Calculated properties

compound & symmetry & functional & result & experiment \\
\hline
monoclinic CaSi$_{2}$O$_{5}$ & - & r²SCAN+D3 & volume per atom 9.9 Å^3/atom & volume 10.00 Å³/atom (diffraction) \\
orthorhombic BaBr$_{2}$ & Pnma & PBE & volume per atom 35.5 Å^3/atom & volume 33.90 Å³/atom (diffraction) \\
IrO2 & P42/mnm & HSE06+D3 & formation energy -0.74 eV atom⁻¹ & formation enthalpy -58 kcal/mol, or -0.838 eV/atom (298 K) \\
LiZnN & F-43m & vdW-DF-cx & volume per atom 9.7 Å^3/atom & volume 9.67 Å³/atom (diffraction) \\
HfB2O5 & P21/c & PBE0 & calculated band gap E$_{g}$ 7.06 eV & - \\
ZnS$_{2}$ & Pa$\bar{3}$ & PBE & calculated band gap E$_{g}$ 1.39 eV & band gap 2.7 eV \\
AgInTe$_{2}$ & I$\bar{4}$2d & r2SCAN & formation energy -0.38 eV atom⁻¹ & formation enthalpy -123 kJ/mol \\
zinc-blende AlAs & F$\bar{4}$3m & optB86b-vdW & calculated smallest valence-to-conduction band separation at the same k-point 1.93 eV & smallest direct gap 3.03 eV (zincblende, 300 K, excitonic gap, high impurity content, photoluminescence) \\
SrMn$_{2}$As$_{2}$ & P$\bar{3}$m1 & r2SCAN & formation energy -0.93 eV atom⁻¹ & - \\
Rb2CuVS4 & Fddd & B3LYP & formation energy -1.25 eV atom⁻¹ & - \\
lawrencite (FeCl$_{2}$) & R$\bar{3}$m & LDA & formation energy -0.78 eV atom⁻¹ & formation enthalpy -1.18 eV/atom (lawrencite, 298.15 K) \\
RbClO$_{3}$ & R3m & HSEsol & volume per atom 17.1 Å^3/atom & volume 17.51 Å³/atom (diffraction) \\